crystal & space group & method & remark & polycrystalline P-wave velocity [km s⁻¹] & isotropic aggregate V$_{S}$ [km s⁻¹] & Θ$_{D}$ (elastic) [K] & experiment \\
\hline
rock-salt lead selenide & Fm-3m, #225 & DFT (PBE) & - & 3.223 & 1.836 & 195.6 & longitudinal speed of sound 3200 m/s (300 K, ultrasonic pulse-echo), transverse speed of sound 1750 m/s, or 1.75 km/s (300 K, ultrasonic pulse-echo), Debye temperature 138 K (200 K, calorimetric) \\
cubic CuAg$_{3}$Br$_{4}$ & P-43m, #215 & r2SCAN+D4 & - & 2.759 & 0.567 & 63.65 & - \\
BaSr3S4 & Pm-3m & DFT (PBE) & - & 4.812 & 2.829 & 302.3 & - \\
cubic boron arsenide & F-43m, #216 & DFT (LDA) & - & 7.760 & 5.016 & 692.9 & Debye temperature 800 K (zincblende) \\
CdO & Fm-3m & DFT (r2SCAN) & - & 5.191 & 2.556 & 363.1 & Debye temperature 255 K (NaCl structure, diffraction, divalent-ion scattering factors, X-ray Debye-Waller factors) \\
cubic ordered Na$_{2}$Mo$_{0.5}$W$_{0.5}$O$_{4}$ & F-43m, #216 & DFT (PBEsol) & - & 4.699 & 2.649 & 368.6 & - \\
monoclinic K$_{4}$AgAuAs$_{2}$ & C2/m, #12 & DFT (PBEsol) & - & 2.980 & 1.633 & 176.8 & - \\
orthorhombic Al$_{6}$AsP$_{2}$Sb$_{3}$ & Pmm2, #25 & DFT (PBEsol) & - & 5.504 & 3.080 & 349.2 & - \\
monoclinic ScGa$_{2}$In$_{3}$N$_{6}$ & C2/m, #12 & DFT (PBEsol) & - & 6.685 & 3.730 & 550.6 & - \\
zinc-blende Si$_{0.5}$Ge$_{0.5}$ & - & GFN1-xTB (tight binding) & - & 5.963 & 3.290 & 383.0 & - \\
bcc iron & Im-3m, #229 & PET-OMat-S (machine-learned potential) & - & 5.326 & 3.162 & 463.3 & longitudinal speed of sound 5.96 km/s (bulk (plate) velocity), transverse speed of sound 3.2 km/s (isotropic average), Debye temperature 467 K (bulk Fe, approximate value) \\
LaSnPb2 & P4/mmm & DFT (PBE) & - & 2.898 & 1.522 & 163.2 & - \\
monoclinic ordered In$_{0.625}$Al$_{0.125}$Ga$_{0.25}$P$_{0.375}$Sb$_{0.625}$ & Pm, #6 & SevenNet-l3i5 (machine-learned potential) & - & 3.758 & 1.981 & 211.9 & - \\
triclinic AlGa$_{5}$P$_{2}$As$_{4}$ & P1, #1 & PET-OMat-S (machine-learned potential) & - & 5.176 & 3.035 & 353.6 & - \\
bcc tantalum & - & MACE-MPA-0 (machine-learned potential) & - & 3.888 & 1.444 & 185.2 & longitudinal speed of sound 4240 m/s (bcc (A2)), transverse speed of sound 2.09 km/s (polycrystal), Debye temperature 230 K (bcc, calorimetric) \\
cadmium chromium sulfide thiospinel & - & PET-OMat-S (machine-learned potential) & - & 5.126 & 2.406 & 298.9 & Debye temperature 415 K (spinel, 172 to 673 K, calorimetric, heat capacity) \\
tetragonal In$_{10}$AlGaN$_{12}$ & I-42m, #121 & GFN1-xTB (tight binding) & - & 4.556 & 2.342 & 306.9 & - \\
Au (gold) & - & PET-OMat-S (machine-learned potential) & - & 2.722 & 0.389 & 50.62 & longitudinal speed of sound 3.24 km/s (polycrystal, 295 K), transverse speed of sound 1200 m/s (293 K, hard-drawn), Debye temperature 165 K (low-temperature value) \\
cubic InN (indium nitride) & F-43m, #216 & GFN1-xTB (tight binding) & - & 4.391 & 2.235 & 287.6 & InN (P63mc): Debye temperature 660 K (calorimetric, fit over narrow temperature range, heat capacity Debye fit) \\
cubic AgLiS & F-43m, #216 & PBE+D3 & - & 4.143 & 1.898 & 246.8 & - \\
cubic ordered Sn$_{0.375}$Si$_{0.625}$ & P-43m, #215 & DFT (PBE) & - & 5.407 & 3.216 & 358.7 & - \\
cubic ordered LiZnAs$_{0.25}$P$_{0.75}$ & P-43m, #215 & DFT (PBE) & - & 5.679 & 3.518 & 455.8 & - \\
monoclinic ordered NbMoSe$_{2.5}$S$_{0.5}$ & Pm, #6 & GFN1-xTB (tight binding) & - & 4.071 & 2.360 & 293.4 & - \\
cubic ordered AlSb$_{0.25}$As$_{0.75}$ & P-43m, #215 & MACE-MPA-0 (machine-learned potential) & - & 5.391 & 2.825 & 322.9 & - \\
Cu3AgCl4 & P-43m & DFT (PBE) & - & 3.552 & 1.351 & 163.6 & - \\
orthorhombic ordered Al$_{0.5}$Ga$_{0.5}$Sb$_{0.25}$As$_{0.75}$ & Cmm2, #35 & DFT (r2SCAN) & - & 5.191 & 3.019 & 344.0 & - \\
cubic LuReNiAl & F-43m, #216 & PET-OMat-S (machine-learned potential) & - & 3.979 & 1.875 & 249.7 & - \\
HgTe & F-43m & PBE+D4 & doubtful & 2.622 & 1.108 & 113.3 & longitudinal speed of sound 2.76 km/s (298 K), Debye temperature 148 K (zincblende, calorimetric, low-temperature limit) \\
Si (silicon) & - & GFN1-xTB (tight binding) & - & 8.314 & 4.705 & 556.1 & longitudinal speed of sound 8.43 km/s (approximate), transverse speed of sound 5.33 km/s, Debye temperature 650 K (diamond, 0 K) \\
CdTe (cadmium telluride) & - & DFT (r2SCAN) & - & 3.233 & 1.578 & 161.0 & longitudinal speed of sound 3.08 km/s, transverse speed of sound 1.7 km/s (zincblende, 300 K), Debye temperature 162 K (cubic, 300 K) \\
rock-salt scandium nitride & Fm-3m, #225 & SevenNet-0 (machine-learned potential) & - & 8.560 & 4.848 & 711.5 & Debye temperature 721 K \\
monoclinic ordered SnSi$_{1.5}$Ge$_{0.5}$N$_{4}$ & Pm, #6 & DFT (PBEsol) & - & 6.947 & 3.737 & 536.2 & - \\